| Crystal | Symmetry | System | expt. | Functional | Remark | Result |
|---|---|---|---|---|---|---|
| Zr2HfO6 | P-3m1, no. 164 | - | - | r²SCAN | - | calculated VBM–CBM gap 4.0 eV |
| distrontium rhodate | I4/mmm, no. 139 | - | - | LAK | - | DOS near E_F (about ±0.2 eV) 0.299 states/eV per atom; spin polarization near E_F -89.78 %; maximum local spin moment 0.636 μ_B |
| HfW2TiSi4 | Pm | +1% biaxial strain in the (001) plane | - | SevenNet-0 (machine-learned potential) | - | average volume per atom 15 Å^3/atom |
| cuprite red copper oxide | - | ε = +3% along [111], all other strain components zero | - | PBE+U | - | E(ε) − E(0) 3.692 meV per atom; tension-positive uniaxial stress 2.820 GPa |
| ZnMg3O4 | Pm-3m, no. 221 | +0.5% strain applied along the [110] axis | - | rigid-ion Morse (force field) | - | E(ε) − E(0) 0.193 meV per atom; tension-positive uniaxial stress 1.300 GPa |
| Ag2BaSe2 | I4/mmm, no. 139 | - | - | PBE+D4 | - | calculated VBM–CBM gap 0.7 eV |
| Ti2LaKO6 | P4/mmm, no. 123 | - | - | GW (G0W0 from PBEsol) | - | calculated minimum vertical band gap 3.651 eV |
| manganese monoselenide | Fm-3m, no. 225 | - | - | HSE06 | not the ground state | magnetization M 2.5 μB per atom |
| caesium auride | Pm-3m, no. 221 | -2.25% strain applied along the [111] axis | - | PBE | - | harmonic average of the effective mass of holes over crystal directions 0.214 m_e; E(ε) − E(0) 1.398 meV per atom; tension-positive uniaxial stress -0.421 GPa |
| BiCs2SbO4 | C2, no. 5 | C2 atomic arrangement with 33% mixed pairs | - | PBEsol | - | formation energy from the elements -1.5 eV/atom |
| B1 carborundum | - | +3.6% strain applied along the [111] axis | unstrained SiC (3-layer polytype, F-43m): highest zone-centre phonon 795 cm⁻¹ (Raman) | PBE+D3(BJ) | without LO-TO splitting | highest optical phonon frequency at Γ 382 cm⁻¹ |
| AlGa4As2Sb3 | R3m, no. 160 | - | - | PBE | - | calculated VBM–CBM gap 0.0 eV |
| In4Ag | Ccce, no. 68 | - | - | PBE | - | DOS near E_F (about ±0.2 eV) 0.412 states/eV per atom |
| sodium monosulfide | Pnma, no. 62 | - | - | r²SCAN | - | structural energy difference relative to the P63/mmc form -59.92 meV per atom |
| Cu2Ag2PBr | P4mm, no. 99 | - | - | LDA | - | DOS near E_F (about ±0.2 eV) 0.240 states/eV per atom |
| Hg2Th | P63/mmc, no. 194 | (10-10) in-plane biaxial strain of -1.2% | - | LAK | - | calculated VBM–CBM gap 0.0 eV |